Ba$_2$Ca$_8$Mg in P4/mmm, #123
functional: r²SCAN
net magnetic moment μ: 0.00 μ_B/atom

perovskite NaSbO$_3$ in Pnma, #62
functional: r²SCAN
elastic constant C$_{44}$: 90.1 GPa
elastic constant C$_{55}$: 135 GPa
elastic constant C$_{66}$: 98.6 GPa

Ca3Pt4Ge4 in Immm
functional: r²SCAN
density of electronic states at ε$_F$: 0.40 per eV per atom

La$_8$Co$_4$Ag in C2/m, #12
functional: r²SCAN
worst-axis resistivity scaling figure of merit ρ$_0$ × λ: 40.7 ×10⁻¹⁶ Ω m²
degree of spin polarization of the current: 2 %

Ba2MgS3 in Pnma
functional: r2SCAN+rVV10
band-gap shift per unit pressure: -36.7 meV/GPa
calculated volumetric deformation potential of the energy gap: 1.74 eV
calculated direct-gap volume deformation potential a$_V$: 1.74 eV
bulk modulus B: 47.4 GPa

CaZnMn(AsO$_4$)$_2$(OH)·H$_2$O in P1, #1
functional: r2SCAN+U
net magnetic moment μ: 0.00 μ_B/atom

CaYCuSe$_2$S in Cmcm, #63
functional: r²SCAN
m$_e$*[100]: 0.38 m₀
conduction-band effective mass along b: 1.0 m₀
effective mass of electrons along the crystallographic c axis: 1.1 m₀

Ti16C5N3 in Cm
functional: r²SCAN
modulus of elasticity in shear: 84.0 GPa
Young's modulus: 216 GPa
Poisson's ratio: 0.28
volumetric mass density: 4.67 g/cm³
bulk modulus B: 166 GPa
universal elastic anisotropy index: 0.33

PdSnS in P213
functional: r²SCAN
modulus of elasticity in shear: 49.6 GPa
Young's modulus: 128 GPa
Poisson's ratio: 0.29
volumetric mass density: 7.26 g/cm³
bulk modulus B: 104 GPa
universal elastic anisotropy index: 0.13

V$_3$Au$_2$ in I4/mmm, #139
functional: r²SCAN
modulus of elasticity in shear: 51.3 GPa
Young's modulus: 138 GPa
Poisson's ratio: 0.34
volumetric mass density: 12 g/cm³
bulk modulus B: 146 GPa
universal elastic anisotropy index: 1.0

Ti2MnCo in Fm-3m
functional: r²SCAN
unscreened plasma frequency: 3.14 eV
root-mean-square Fermi velocity: 4.18 ×10⁵ m/s
ρλ: 22.7 ×10⁻¹⁶ Ω m²

Ca$_2$MgAsP in Cmc2$_1$, #36
functional: r²SCAN
hole effective mass along the c axis: 0.47 m₀
hole effective mass along b: 1.0 m₀
hole effective mass along a: 1.6 m₀

SrCoPuO$_6$ in P$\bar{3}$1c, #163
functional: r2SCAN+U
calculated E$_{gap}$: 1.49 eV

KAu(SeO4)2 in C2/m
functional: r2SCAN shifted to the HSE06 gap
lowest photon energy with direct absorption coefficient α$_{dir}$ ≥ 1 μm⁻¹: 3.72 eV
calculated onset energy in excess of the band gap E$_g$: 0.55 eV
lowest photon energy with direct absorption coefficient α$_{dir}$ ≥ 10 μm⁻¹: 3.77 eV
optical absorption coefficient for vertical transitions at a wavelength of 589 nm: 0.00 per μm
ideal solar cell efficiency for a 0.5 μm thick absorber with direct absorption only: 0.6 %

Sc$_4$RuIr$_2$Sn in R$\bar{3}$m, #166
functional: r²SCAN
bulk modulus: 139 GPa

Cs4KI5 in I4/mmm
functional: r2SCAN+rVV10
electron effective mass m$_n$* (density of states): 0.35 m₀
CB effective density of states at 300 K: 5.3e+18 per cm³
ΔE to next CB: 0.18 eV
hole effective mass: 4.0 m₀
hole density-of-states effective mass: 7.4 m₀
effective valence band density of states (300 K): 5e+20 per cm³

Tl2PuBr2Cl4 in C2/m
functional: r2SCAN+U
calculated direct band gap: 1.45 eV
calculated SOC-corrected band gap: 1.40 eV

ZnRh$_5$S$_8$ in F$\bar{4}$3m, #216
functional: r²SCAN
electron effective mass m$_n$* (density of states): 0.98 m₀
CB effective density of states at 300 K: 2.4e+19 per cm³
energy offset of the next same-spin conduction band: 0.08 eV
energy distance to the bottom of the conduction band of opposite spin: 0.74 eV
hole effective mass: 3.0 m₀
hole density-of-states effective mass: 8.3 m₀

Nb$_8$Ge in Fmmm, #69
functional: r²SCAN
reflectance (λ = 450 nm): 53 %
reflectance (λ = 550 nm): 58 %
reflectance (λ = 633 nm): 64 %
reflectance (λ = 650 nm): 65 %

TiNiAu in I4mm, #107
functional: r²SCAN
average Bader volume per Ti atom: 9.4 Å^3
average Bader volume per Ni atom: 13.7 Å^3
average Bader volume per Au atom: 20.2 Å^3

ZnTe2O5 in Pbcn
functional: r2SCAN with spin–orbit coupling
energy separation of the spin-split valence bands: 0.00 meV
α (VB spin splitting): 0.00 eV Å
spin-splitting energy ΔE (CB): 0.00 meV
coefficient α of the linear-in-k spin splitting in the conduction band: 0.00 eV Å

ordered GeSe$_{0.25}$S$_{0.75}$ in P$\bar{1}$, #2
functional: r2SCAN+rVV10
electron effective mass: 0.36 m₀

Sc$_2$Cr$_3$Ge$_4$ in P2$_1$/c, #14
functional: r²SCAN
net magnetic moment μ: 0.00 μ_B/atom

Ti2Nb4C3P3 in C2/c
functional: r²SCAN
first-neighbor distance r(Ti–C): 2.18 angstrom
first-neighbor distance r(Nb–C): 2.21 angstrom
first-neighbor distance r(Ti–P): 2.51 angstrom

RbKLiAs in R3m, #160
functional: r2SCAN+rVV10
m$_h$ (∥ ab): 1.2 m₀

Li$_3$CaReN$_3$ in R$\bar{3}$, #148
functional: r²SCAN
average Bader volume per Li atom: 3.0 Å^3
average Bader volume per Ca atom: 12.9 Å^3
average Bader volume per Re atom: 15.9 Å^3
average Bader volume per N atom: 18.2 Å^3

CaRu$_2$Sb$_3$ in Cmcm, #63
functional: r²SCAN
principal component of the electric field gradient at the calcium site: 0.47 ×10²¹ V/m²
η of the EFG at Ca: 0.32
absolute value of eQV_zz/h at the calcium nucleus: 0.462 MHz
highest NQR transition frequency for Ca: 0.098 MHz

YRu$_3$B$_2$ in P6/mmm, #191
functional: r²SCAN
average QTAIM charge of Y: 1.68 e
average QTAIM charge of Ru: -0.36 e
average QTAIM charge of B: -0.30 e

NaBa4B10O18ClF2 in P21/c
functional: r²SCAN
average volume per atom: 12.3 Å³/atom
experiment: volume = 12.23 Å³/atom (296 K, diffraction)

RbZn$_2$(BO$_3$)Cl$_2$ in R32, #155
functional: r²SCAN
average Bader volume per Rb atom: 29.0 Å^3
average Bader volume per Zn atom: 11.4 Å^3
average Bader volume per B atom: 1.7 Å^3
average Bader volume per O atom: 16.8 Å^3
average Bader volume per Cl atom: 37.3 Å^3

Nd$_3$CuGeS$_7$ in P6$_3$, #173
functional: r²SCAN
electron mass m* in the basal (ab) plane: 0.93 m₀
effective mass of electrons along the crystallographic c axis: 0.66 m₀

LiVTe$_2$ in C2/m, #12
functional: r²SCAN
imaginary part of the dielectric constant due to interband transitions at 3 eV: 8.2
imaginary part of the dielectric constant due to interband transitions at 5 eV: 6.2